DFT results

monoclinic GeSSeSn (P2₁/m, no. 11) was studied in rev-vdW-DF2, where its average volume per atom equals 24.2 A^3/atom. Within DFT-HSE06, orthorhombic Ag₂AuSn (Cmcm, no. 63) is found to have an average volume per atom of 19.6 A^3/atom. Within DFT-PBEsol, tetragonal ordered Al₀.₅In₀.₅N (P4/mmm, no. 123) is found to have an average volume per atom of 10.7 A^3/atom. Within DFT-r2SCAN, monoclinic Mo₈Ti (C2/m, no. 12) is found to have an average volume per atom of 15.6 A^3/atom. Within DFT-HSE06, orthorhombic AlCuPdPt (Fmmm, no. 69) is found to have an average volume per atom of 13.7 A^3/atom. tetragonal Na₂PS₄Tl (I4̄2m, no. 121) was studied in DFT-PBEsol, where its average volume per atom equals 24.2 A^3/atom. cubic BCo₃Sn (Pm3̄m, no. 221) was studied in PET-OMat-S (machine-learned potential), where its average volume per atom equals 11.6 A^3/atom. monoclinic AsCdPSi (Cc, no. 9) was studied in PET-OMat-S (machine-learned potential), where its average volume per atom equals 23.2 A^3/atom. Within DFT-HSE06, NiPdSi (P-62m) is found to have an average volume per atom of 12.6 A^3/atom. orthorhombic Cd₃STe₃Zn (Amm2, no. 38) was studied in DFT-r2SCAN, where its average volume per atom equals 30.7 A^3/atom. Within MACE-MPA-0 (machine-learned potential), orthorhombic CuRb₂S₄V (Fddd, no. 70) is found to have an average volume per atom of 28.4 A^3/atom. When CuRb2S4V (Fddd) is measured, the volume is 26.55 Å³/atom (293 K, diffraction). Within DFT-r2SCAN, cubic AlTaTiW (F4̄3m, no. 216) is found to have an average volume per atom of 16.4 A^3/atom. Within PET-OMat-S (machine-learned potential), Pd4Pt2Ge3 (Amm2) is found to have an average volume per atom of 15.7 A^3/atom. monoclinic BaS₄Ti (C2/c, no. 15) was studied in DFT-PBEsol, where its average volume per atom equals 26.7 A^3/atom. V6CrOs5 (Immm) was studied in DFT-PBEsol, where its average volume per atom equals 13.1 A^3/atom. monoclinic Pd₄PtTa₂ (C2/m, no. 12) was studied in PBEsol+SOC, where its average volume per atom equals 15.2 A^3/atom.